Calculated properties

MoTa (#166), biaxial ε_∥ = +3%, (0001) plane
functional: rev-vdW-DF2
remark: doubtful
strain energy E_s: 29.63 meV/atom

zinc-blende GaP (F-43m)
functional: GGA-PBE
volume per atom: 20.9 Å3/atom
measured: volume = 20.24 Å³/atom (diffraction)

wolfram (W) (#194)
functional: LDA+SOC
average DOS within approximately ±0.2 eV of the Fermi level: 0.967 states/eV per atom

SnSi2O6 (#21), constrained to the GeSi2O6 lattice
functional: r2SCAN+rVV10
electron band mass: 0.61 m0

Zr2GeSiO8 (#160), under 1.5 GPa pressure
functional: GGA-PBE
volume per atom: 24.5 Å3/atom

AlGaIn2Sb4 (#160)
functional: MACE-MPA-0 (machine-learned potential)
remark: without LO-TO splitting
ω_max(Γ): 291 cm⁻¹

Ce2S2Te (#164)
functional: SevenNet-0 (machine-learned potential)
volume per atom: 28.9 Å3/atom

SnZrSr2O6 (#127)
functional: r2SCAN meta-GGA
formation energy: -3.08 eV per atom

AlInSc2N4 (#123)
functional: rSCAN
electron band mass: 0.34 m0

CoMn2O3 (#71)
functional: rigid-ion Morse (force field)
volume per atom: 10.5 Å3/atom

LuTlS2 (#166)
functional: PET-OMAD-S (machine-learned potential)
volume per atom: 23.8 Å3/atom

NaCl-type barium monotelluride, uniaxial strain ε = +2.4% along [001]
functional: GW (G0W0 from PBE)
calculated electronic band gap: 2.68 eV

RuTiO4 (#65), biaxial ε_∥ = -3%, (100) plane
functional: GGA-PBE
a-axis length: 6.614 Å
unit cell dimension b: 6.462 Å
unit-cell edge length c: 2.879 Å
volumetric mass density: 5.747 g/cm³
average nearest-neighbor distance ⟨d_NN⟩: 1.936 Å
shortest O–neighbor distance in the first coordination shell: 1.930 Å

TaNb5N6 (Cm)
functional: PET-OMAD-S (machine-learned potential)
volume per atom: 10.4 Å3/atom

H2MnO2 (C2/m), +2% uniaxial strain along [100], other dimensions held
functional: rev-vdW-DF2
average nearest-neighbor distance ⟨d_NN⟩: 1.223 Å
shortest H–neighbor distance in the first coordination shell: 0.980 Å
maximum first-shell H–neighbour separation r_max: 0.980 Å

cubic strontium titanium trioxide, -4.5% strain along the [111] axis, no transverse cell relaxation
functional: GW (G0W0 from PBE)
calculated direct band gap: 3.480 eV
measured: unstrained SrTiO3 (cubic perovskite, Pm-3m): smallest direct gap = 3.75 eV (Γ-Γ)

Nb4TaHfN6 (#156)
functional: GGA-PBE
volumetric mass density: 10.18 g/cm³
average nearest-neighbor distance ⟨d_NN⟩: 2.235 Å
a-axis length: 2.977 Å
unit-cell edge length c: 17.33 Å
mean bond length between the Hf site and its 6 nearest neighbours: 2.288 Å

CdPbS2 (#166), constrained to the PbZnS2 lattice
functional: GGA-PBEsol
bulk modulus B_0: 112 GPa

Pt2GaSb (Pmn21)
functional: GGA-PBE
average DOS within approximately ±0.2 eV of the Fermi level: 0.258 states/eV per atom

rutile zinc(II) fluoride, +1.6% strain along the [100] axis, no transverse cell relaxation
functional: GGA-PBEsol
static relative permittivity: 7.9

RuMoCN (P-6m2), at 4 GPa
functional: MACE-MPA-0 (machine-learned potential)
volume per atom: 9.9 Å3/atom

Ga3B2Sb5 (R3m)
functional: r2SCAN meta-GGA
volume per atom: 24.4 Å3/atom

InNiSi (#107)
functional: GGA-PBE
average DOS within approximately ±0.2 eV of the Fermi level: 0.538 states/eV per atom
mean Fermi speed: 7.777 10⁵ m/s

rutile manganous fluoride
functional: HSE06 hybrid DFT
calculated direct band gap: 4.876 eV
maximum atom-resolved spin moment: 4.239 μB
measured: band gap = 9.0 eV (rutile), ordered moment = 5.12 μB (for Mn, neutron powder diffraction)